Computed values

| Compound | Space group | Case | Theory | Volume [Å³/atom] | measured |
|---|---|---|---|---|---|
| Al3As2Sb | Imm2 | - | PET-OMat-S (machine-learned potential) | 26 | - |
| Pt3Se4Te2 | P3m1 | - | PBE+D3(BJ) | 21 | - |
| TiO2 | Pnma, no. 62 | - | DFT-PBEsol | 17 | TiO2 (P42/mnm): volume = 10.38 Å³/atom (diffraction) |
| Zr5HfN6 | C2/m, no. 12 | +0.75% equibiaxial strain in (010) | DFT-r2SCAN | 12 | - |